Calculated properties

GFN1-xTB (tight binding) run on Ti3HfC4 in Cmmm, -3% biaxial strain in the (001) plane finished: volume = 10.0 Å³ per atom
MS0 run on Ag2GeSSe2 in Cmc21, +2.4% biaxial strain in the (001) plane, other dimensions held finished: calculated smallest direct gap = 0.625 eV
MS-PBEl run on Heusler Co2GeMn, (001) in-plane biaxial strain of +1.5% finished: calculated band gap = 0.00 eV [expt.: unstrained Co2GeMn (L21 Heusler, Fm-3m): band gap 0 eV (metallic, no gap)]
MS0 run on MoPt in Pmma, -0.5% uniaxial strain along [100] finished: volume = 14.8 Å³ per atom
LDA run on MoReS3Se in P3m1, at 6 GPa finished: net magnetic moment = 0.00 μB per atom
AK13 run on Pb5STe4 in R-3m, +2.25% biaxial strain in the (11-20) plane, other dimensions held finished: calculated band gap = 1.58 eV
LDA run on AgNiIn2 in P3m1 (remark: doubtful: it includes the strain energy of another functional's geometry) finished: formation energy = 0.18 eV per atom
HSE06 run on Nb4Mo3Co2 in P-3m1 finished: calculated band gap = 0.00 eV
PET-OMat-S (machine-learned potential) run on AuTi2V in Ama2 finished: formation energy = -0.25 eV per atom
PBEsol run on CoNi7 in I4/mmm finished: net magnetic moment = 0.76 μB per atom
vdW-DF2 run on Al2AsBN2 in P3m1 finished: hole mass (harmonic mean over directions) = 0.345 m_e, median energy of the optical transitions = 6.486 eV
PBEsol run on Co3GeMn2 in P-3m1, at 6 GPa finished: elastic constant C13 = 143.5 GPa, elastic constant C33 = 475.5 GPa, elastic constant C44 = 97.77 GPa, largest spin moment on one atom = 2.857 μB, Poisson's ratio (Hill average) = 0.304, longitudinal speed of sound in a polycrystal = 6.721 km/s